DFT results

Pd3H2 [Immm] by the RPA on the volume (on r²SCAN's orbitals) -> volume by the RPA 9.85 Å³ per atom
Ta2NbC3 [Immm] by the RPA on the volume (on r²SCAN's orbitals) -> volume by the RPA 11.05 Å³ per atom
Tl9BiTe6 [I4/m] by the RPA on the volume (on r²SCAN's orbitals) -> volume by the RPA 32.40 Å³ per atom
Mg5Fe3H20 [I-4m2] by the RPA on the volume (on r²SCAN's orbitals) -> volume by the RPA 6.91 Å³ per atom
TiVSi4 [P6422] by the RPA on the volume (on r²SCAN's orbitals) -> volume by the RPA 13.45 Å³ per atom
Ca4ZrSi4O14·5H2O [P1] by the RPA on the volume (on r²SCAN's orbitals) -> volume by the RPA 10.17 Å³ per atom
Mg4Te3S [Amm2] by the RPA on the volume (on r²SCAN's orbitals) -> volume by the RPA 31.46 Å³ per atom
Mg2Cd3S5 [Imm2] by the RPA on the volume (on r²SCAN's orbitals) -> volume by the RPA 23.89 Å³ per atom
ZrFeAl4 [P4/mmm] by the RPA on the volume (on r²SCAN's orbitals) -> volume by the RPA 15.91 Å³ per atom
BiInO3 [P-1] by the RPA on the volume (on r²SCAN's orbitals) -> volume by the RPA 14.57 Å³ per atom [measured: BiInO3 (Pna21): volume = 13.99 Å³/atom (diffraction)]
FeCo8Ir3B4 [Pm] by the RPA on the volume (on r²SCAN's orbitals) -> volume by the RPA 10.25 Å³ per atom
Na2Mg(SO3)2·2H2O [P-1] by the RPA on the volume (on PBEsol's orbitals) -> volume by the RPA 11.48 Å³ per atom
PdAu2 [Immm] by the RPA on the volume (on r²SCAN's orbitals) -> volume by the RPA 16.34 Å³ per atom
Zn2SnGeP4 [I-4] by the RPA on the volume (on r²SCAN's orbitals) -> volume by the RPA 21.22 Å³ per atom
VCoB4 [R-3m] by the RPA on the volume (on r²SCAN's orbitals) -> volume by the RPA 7.76 Å³ per atom
CsAg [Pm-3m] by the RPA on the volume (on r²SCAN's orbitals) -> volume by the RPA 42.50 Å³ per atom
B14Se5 [Cmcm] by the RPA on the volume (on r²SCAN's orbitals) -> volume by the RPA 12.87 Å³ per atom
WNi4 [I4/m] by the RPA on the volume (on r²SCAN's orbitals) -> volume by the RPA 11.62 Å³ per atom [measured: volume = 11.67 Å³/atom (diffraction)]
syngenite (K2Ca(SO4)2·H2O) by the RPA on the volume (on r²SCAN's orbitals) -> volume by the RPA 13.09 Å³ per atom [measured: volume = 13.24 Å³/atom (diffraction)]
ZrTiFe4 [F-43m] by the RPA on the volume (on r²SCAN's orbitals) -> volume by the RPA 14.23 Å³ per atom
Ba3CaH7 [Cmcm] by the RPA on the volume (on r²SCAN's orbitals) -> volume by the RPA 20.16 Å³ per atom
Mg2RhH4 [Immm] by the RPA on the volume (on r²SCAN's orbitals) -> volume by the RPA 10.56 Å³ per atom
LiCrHP2O7 [P-1] by the RPA on the volume (on r²SCAN's orbitals) -> volume by the RPA 10.89 Å³ per atom
VFe4Co [P4/mmm] by the RPA on the volume (on r²SCAN's orbitals) -> volume by the RPA 11.98 Å³ per atom